Computed values

1. Zr4CuAs [I422]: DFT-r2SCAN ρ(300 K) 75.1 μΩ·cm
2. GeS2 [Ibam]: HSE06+D3 formation enthalpy -0.36 eV per atom; vs experimental value: GeS2 (P21/c): formation enthalpy = -125 kJ/mol (at 298 K, by fluorine bomb calorimetry)
3. Mn4Ta2O9 [P-3c1]: r2SCAN with the gap of HSE06, with independent particles imaginary refractive index k of the film at 248 nm 0.78, film RI at 248 nm 2.47
4. LaCO [C2/m]: G0W0@r2SCAN computed smallest vertical QP gap minus fundamental QP gap (G₀W₀ without e–h interaction) 0.00 eV
5. InTe2 [Cmcm], (001) face: DFT-r2SCAN E_vac − EF 4.36 eV
6. Zr2Se3S3 [Pm]: r2SCAN+rVV10 formation enthalpy -1.35 eV per atom
7. Sr2MgH6 [P-3], temperature: 300: r2SCAN+rVV10 r2SCAN BTE lattice thermal conductivity along c at 300 K 8.03 W/m-K
8. Tl2Cd5Se8 [I-4m2]: r2SCAN+rVV10 shear modulus 14 GPa, E-modulus 38 GPa
9. cation-ordered wurtzite Zn3WN4, start: r²SCAN: G0W0@r2SCAN min. Eg^dir (G0W0, r2SCAN start) 4.02 eV, minimum direct gap minus fundamental gap from G0W0 on top of r2SCAN 0.24 eV
10. Ag2InBSe4 [P1]: r2SCAN+rVV10 net spin moment 0.00 μB per atom
11. tetragonal AgInSe2, temperature: 900, bands: hse06, carriers: electrons, doping: 19: r2SCAN's bands fitted to HSE06's (with spin-orbit coupling) band gap used in the calculation (HSE06 with spin-orbit coupling) 0.88 eV
12. Ni3InGa2 [P6/mmm], (30-31) surface, no spin: DFT-r2SCAN E_vac − EF 4.46 eV
13. HfNb2C3 [P-3m1]: r2SCAN with the coupling to phonons r2SCAN Sommerfeld coefficient 6.07 mJ/(mol K²)
14. InAl2P3 [Cmc21], (010) face: DFT-r2SCAN surface energy 0.82 J m-2
15. orthorhombic Sr2SiO4: DFT-r2SCAN atomic volume 13.9 Å³ per atom
16. Sr6Mg23 [Fm-3m]: DFT-r2SCAN fraction of the positive contribution to thermal expansion canceled by modes with negative Grüneisen parameters at 300 K (r2SCAN) 0.00 %, mean linear thermal expansion coefficient at 300 K within the full quasi-harmonic approximation (r2SCAN) 22.0 ppm/K, r2SCAN-estimated thermal pressure coefficient αK_T at high temperature 1.80 MPa/K